DFT results

1. KNa2Au3As2 (R-3m), V_As⁰, 32-atom simulation cell: PBEsol calculated widest gap near the Fermi level 0.209 eV, calculated gap between filled and empty levels 0.000 eV
2. Ga3Al4P6As (R3m), Pb_Ga (next to 4 P), 1 out of 9: HSE06 calculated widest gap near the Fermi level 0.783 eV, calculated gap between filled and empty levels 0.058 eV, largest spin moment on one atom 0.119 μB
3. InPO4 (I41/amd), neutral O vacancy, 36-atom cell: DD-r2SCANH calculated widest gap near the Fermi level 5.164 eV, calculated gap between filled and empty levels 5.164 eV [measured: undoped InPO4 (orthorhombic, Cmcm): band gap 4.5 eV]
4. HgZn2SSe2 (I-4m2), neutral Hg-on-Se antisite, 30-atom cell: HSE12 calculated widest gap near the Fermi level 1.180 eV, calculated gap between filled and empty levels 1.180 eV
5. GaPOS3 (P1): PBEsol calculated widest gap near the Fermi level 2.825 eV, calculated gap between filled and empty levels 2.825 eV
6. In2Ga2PAs3 (Fmm2), As_P⁰, 32-atom simulation cell: r2SCAN+D4 calculated widest gap near the Fermi level 0.496 eV, calculated gap between filled and empty levels 0.496 eV
7. tetradymite-type Sb2SeTe2 (R-3m), Ca substituting for Sb, 1 in 14: r2SCAN+D4 calculated widest gap near the Fermi level 0.490 eV, calculated gap between filled and empty levels 0.000 eV [measured: undoped Sb2SeTe2 (R-3m): band gap 0.34 eV (296 K, optical transmission)]
8. KSO4 (P-1): GW (G0W0 from r2SCAN) calculated widest gap near the Fermi level 8.404 eV, calculated gap between filled and empty levels 8.404 eV
9. Sb2Te3, Pb_Sb in a sheet, 5.56% Pb doping: HSE06 calculated widest gap near the Fermi level 1.055 eV, calculated gap between filled and empty levels 0.000 eV
10. KAgF6 (R-3m), Hg_Ag, 1 out of 4: DSH (remark: doubtful) calculated widest gap near the Fermi level 2.520 eV
11. Mg3Nb6O11 (P-3m1): HSE06 calculated widest gap near the Fermi level 1.223 eV, calculated gap between filled and empty levels 1.223 eV
12. alpha-Ge3N4: GAM calculated widest gap near the Fermi level 2.450 eV, calculated gap between filled and empty levels 2.450 eV